Simulation summary

cadmium zinc telluride CdZnTe₂ (space group Pmn2₁)
functional: DFT (r2SCAN)
volume: 31.8 Å³/atom

cadmium magnesium telluride CdMg₄Te₅ (space group Cm)
functional: DFT (PBEsol)
volume: 33.6 Å³/atom

TiGe3N4O2 (space group P1)
functional: DFT (PBEsol)
volume: 14.8 Å³/atom

calcium magnesium hydride CaMg₃H₈ (space group Immm)
functional: PET-OMat-S (machine-learned potential)
volume: 11.5 Å³/atom

cobalt nickel platinum silicide CoNiPt₆Si₈ (space group Cm)
functional: PET-OMat-S (machine-learned potential)
volume: 14.5 Å³/atom

LuScPt2Bi2 (space group R3m)
functional: PET-OMAD-S (machine-learned potential)
volume: 23.1 Å³/atom

indium gallium nitride InGaN₂ (space group R-3m)
functional: MACE-MPA-0+D3(BJ) (machine-learned potential)
volume: 11.0 Å³/atom

InGaNAs (space group R3m)
functional: DFT (PBE)
volume: 19.6 Å³/atom

indium monotelluride (space group I4/mcm)
functional: DFT (PBEsol)
volume: 30.6 Å³/atom
experiment: InTe (Fm-3m): volume 29.22 Å³/atom (diffraction)

aluminum indium gallium arsenide Al₃InGaAs₅ (space group Pm)
functional: PET-MAD-S 1.6+D3(BJ) (machine-learned potential)
volume: 23.6 Å³/atom

Sn₂GeSi₅ (space group P1)
functional: DFT (PBE)
volume: 24.4 Å³/atom

vanadium tungsten silicide VWSi₄ (space group Cmmm)
functional: DFT (r2SCAN)
volume: 13.0 Å³/atom